DFT results

ZrTi3O8 (space group No. 115), uniaxial strain ∥ [110]: -0.75% by PBEsol → cell length a 3.821 angstrom, c 9.891 angstrom, D_calc 4.171 g/cm³, ⟨d_NN⟩ 1.961 angstrom, d_min(Zr–first shell) 2.008 angstrom, longest Zr–X distance (X = first-shell neighbor) 2.196 angstrom
TiTa2NbO8 (space group Immm) by r2SCAN → cell length a 5.915 angstrom, lattice parameter b 6.802 angstrom, c 6.869 angstrom, D_calc 7.579 g/cm³, ⟨d_NN⟩ 2.009 angstrom, d_min(Nb–first shell) 2.025 angstrom
TiSiO4 (space group No. 3), -3% (100) biaxial strain by PBEsol → cell length a 5.809 angstrom, lattice parameter b 5.172 angstrom, c 8.963 angstrom, D_calc 2.589 g/cm³, ⟨d_NN⟩ 1.675 angstrom, d_min(O–first shell) 1.624 angstrom
Al4Te2SeS (space group No. 6), +0.5% (100) biaxial strain by PBE → cell length a 6.121 angstrom, lattice parameter b 3.997 angstrom, c 9.571 angstrom, D_calc 3.363 g/cm³, ⟨d_NN⟩ 2.503 angstrom, d_min(Al–first shell) 2.342 angstrom
WMo3Te8 (space group No. 187), -1.2% (0001) biaxial strain by rev-vdW-DF2 → cell length a 3.492 angstrom, c 28.32 angstrom, D_calc 8.286 g/cm³, ⟨d_NN⟩ 2.725 angstrom, d_min(W–first shell) 2.730 angstrom, longest W–X distance (X = first-shell neighbor) 2.730 angstrom
Sn3GeO4 (space group No. 8) by rev-vdW-DF2 → cell length a 5.048 angstrom, lattice parameter b 4.605 angstrom, c 23.77 angstrom, D_calc 5.923 g/cm³, ⟨d_NN⟩ 2.107 angstrom, conventional unit cell angle β 90.94 deg
L12 PtAu3 (space group Pm-3m), +1% uniaxial strain along [111] by r2SCAN → cell length a 4.080 angstrom, D_calc 19.22 g/cm³, ⟨d_NN⟩ 2.872 angstrom, d_min(Pt–first shell) 2.872 angstrom, longest Pt–X distance (X = first-shell neighbor) 2.899 angstrom, mean transverse normal strain -0.399 %
HfZr4CN4 (space group No. 160) by PBE → cell length a 3.262 angstrom, c 39.87 angstrom, D_calc 8.292 g/cm³, ⟨d_NN⟩ 2.285 angstrom, d_min(Hf–first shell) 2.260 angstrom, longest Hf–X distance (X = first-shell neighbor) 2.263 angstrom
Ti2Ir3Pt3B2 (space group No. 99), under 12 GPa pressure by PBE → cell length a 3.863 angstrom, c 9.283 angstrom, D_calc 15.34 g/cm³, ⟨d_NN⟩ 2.165 angstrom, d_min(Ir–first shell) 1.941 angstrom, longest Ir–X distance (X = first-shell neighbor) 2.085 angstrom
BN (space group No. 194), +3.6% (0001) biaxial strain by rVV10 → cell length a 2.606 angstrom, D_calc 2.083 g/cm³, ⟨d_NN⟩ 1.505 angstrom, d_min(B–first shell) 1.505 angstrom, longest B–X distance (X = first-shell neighbor) 1.505 angstrom, lattice strain Δd/d_0 of the (0001) planes 0.529 %; vs measured: unstrained BN (hexagonal (h-BN), P63/mmc): a = 2.5, c = 6.6 Å; unstrained BN (hexagonal, P63/mmc): density = 2.26 g/cm³
Ge4SSeTe2 (space group Pm) by rev-vdW-DF2 → cell length a 4.459 angstrom, lattice parameter b 4.012 angstrom, c 11.39 angstrom, D_calc 5.353 g/cm³, ⟨d_NN⟩ 2.582 angstrom, conventional unit cell angle β 90.66 deg
NbRu3O8 (space group No. 148) by PBE → cell length a 6.986 angstrom, c 8.525 angstrom, D_calc 7.247 g/cm³, ⟨d_NN⟩ 2.013 angstrom, d_min(Nb–first shell) 2.033 angstrom, longest Nb–X distance (X = first-shell neighbor) 2.033 angstrom
LiPd (space group No. 187) by PBEsol → cell length a 2.741 angstrom, c 4.143 angstrom, D_calc 6.982 g/cm³, ⟨d_NN⟩ 2.607 angstrom; vs measured: a = 2.767, c = 4.149 Å (diffraction)
YMnGe (space group No. 62) by PBE → cell length a 7.040 angstrom, lattice parameter b 4.144 angstrom, c 7.975 angstrom; vs measured: a = 7.043, b = 4.107, c = 8.17 Å (diffraction, on the paper's own axes)
InAl2F9 (space group No. 123), under 3 GPa pressure by PBEsol → cell length a 3.814 angstrom, c 11.23 angstrom, D_calc 3.455 g/cm³, ⟨d_NN⟩ 1.847 angstrom, d_min(Al–first shell) 1.761 angstrom, longest Al–X distance (X = first-shell neighbor) 1.907 angstrom
NbNiSi (space group No. 216) by PBEsol → cell length a 5.614 angstrom, D_calc 6.744 g/cm³, ⟨d_NN⟩ 2.431 angstrom
ThTi2O6 (space group No. 15), uniaxial strain ∥ [010]: +0.5% by r2SCAN → cell length a 10.81 angstrom, lattice parameter b 8.637 angstrom, c 5.189 angstrom, D_calc 6.417 g/cm³, ⟨d_NN⟩ 1.959 angstrom, d_min(Ti–first shell) 1.864 angstrom; vs measured: ThTi2O6 (C2/c): a = 10.799, b = 8.57, c = 5.192 Å (single crystal, single-crystal XRD, on the paper's own axes); unstrained ThTi2O6 (α, C2/c): density = 6.462 g/cm³ (synthetic, flux method, X-ray diffraction)
MgZn4S4Se (space group R3m), +3% uniaxial strain along [0001] by PBE → cell length a 3.888 angstrom, c 49.83 angstrom, D_calc 3.765 g/cm³, ⟨d_NN⟩ 2.414 angstrom, d_min(Mg–first shell) 2.513 angstrom, longest Mg–X distance (X = first-shell neighbor) 2.516 angstrom
K2PdH4 (space group No. 139) by r2SCAN → cell length a 5.826 angstrom, c 7.609 angstrom, D_calc 2.426 g/cm³, ⟨d_NN⟩ 1.987 angstrom
In2SeS (space group No. 160), +2.25% (0001) biaxial strain by PBE+D3(BJ) → cell length a 4.049 angstrom, c 24.05 angstrom, D_calc 4.971 g/cm³, ⟨d_NN⟩ 2.619 angstrom, d_min(In–first shell) 2.576 angstrom, longest In–X distance (X = first-shell neighbor) 2.800 angstrom
HfTiO2 (space group R-3m), at 15 GPa by PBEsol → cell length a 2.837 angstrom, c 16.99 angstrom, D_calc 10.87 g/cm³, ⟨d_NN⟩ 2.134 angstrom, d_min(Ti–first shell) 2.101 angstrom, longest Ti–X distance (X = first-shell neighbor) 2.101 angstrom
Hf2Ni2Sn (space group No. 127), uniaxial strain ∥ [001]: -1% by PBE → cell length a 7.106 angstrom, c 3.354 angstrom, D_calc 11.63 g/cm³, ⟨d_NN⟩ 2.644 angstrom, d_min(Ni–first shell) 2.526 angstrom, longest Ni–X distance (X = first-shell neighbor) 2.806 angstrom
HfTiPtSe6 (space group No. 156), +4.5% (0001) biaxial strain by PBE+D3(BJ) → cell length a 3.825 angstrom, c 16.39 angstrom, D_calc 7.159 g/cm³, ⟨d_NN⟩ 2.614 angstrom, d_min(Pt–first shell) 2.536 angstrom, longest Pt–X distance (X = first-shell neighbor) 2.537 angstrom
Mo6NiS8 (space group No. 148) by PBEsol → cell length a 9.250 angstrom, c 10.31 angstrom, D_calc 5.806 g/cm³, ⟨d_NN⟩ 2.344 angstrom, d_min(S–first shell) 2.140 angstrom, longest S–X distance (X = first-shell neighbor) 2.470 angstrom
Mg3Zn2CdS3Se3 (space group P31m), +1.2% uniaxial strain along [0001] by PBEsol → cell length a 7.006 angstrom, c 6.634 angstrom, D_calc 3.822 g/cm³, ⟨d_NN⟩ 2.414 angstrom, d_min(Se–first shell) 2.440 angstrom, longest Se–X distance (X = first-shell neighbor) 2.624 angstrom
β-NaFeO2-type ZnGeN2, -0.5% (100) biaxial strain by PBE → cell length a 5.536 angstrom, lattice parameter b 6.467 angstrom, c 5.228 angstrom, D_calc 5.892 g/cm³, ⟨d_NN⟩ 1.921 angstrom, d_min(N–first shell) 1.878 angstrom; vs measured: ZnGeN2 (ordered orthorhombic, wurtzite-derived, Pna21): a = 6.44, b = 5.467, c = 5.191 Å (Pna21 setting, x-ray diffraction, on the paper's own axes)
InPO3 (space group No. 160) by rev-vdW-DF2 → cell length a 5.511 angstrom, c 6.799 angstrom, D_calc 5.399 g/cm³, ⟨d_NN⟩ 1.685 angstrom, d_min(P–first shell) 1.543 angstrom, longest P–X distance (X = first-shell neighbor) 1.543 angstrom
RuIrGeSi (space group P4mm), -1% biaxial strain in the (001) plane by PBEsol → cell length a 2.870 angstrom, c 6.436 angstrom, D_calc 12.34 g/cm³, ⟨d_NN⟩ 2.529 angstrom, d_min(Ru–first shell) 2.476 angstrom, longest Ru–X distance (X = first-shell neighbor) 2.930 angstrom
VPtNi (space group No. 44), uniaxial strain ∥ [100]: -2% by PBEsol → cell length a 2.599 angstrom, lattice parameter b 3.664 angstrom, c 7.900 angstrom, D_calc 13.45 g/cm³, ⟨d_NN⟩ 2.581 angstrom, d_min(V–first shell) 2.571 angstrom
SiGeO4 (space group No. 4) by PBE → cell length a 5.046 angstrom, lattice parameter b 8.530 angstrom, c 5.154 angstrom, D_calc 2.827 g/cm³, conventional unit cell angle β 119.3 deg
TaF5 (space group I4/m) by PBE+D3(BJ) (remark: doubtful) → cell length a 6.685 angstrom
Cu3Au-type TiPt3 by PBE → cell length a 3.946 angstrom, D_calc 17.11 g/cm³, ⟨d_NN⟩ 2.791 angstrom; vs measured: a = 3.916 Å (experimental value quoted from earlier literature)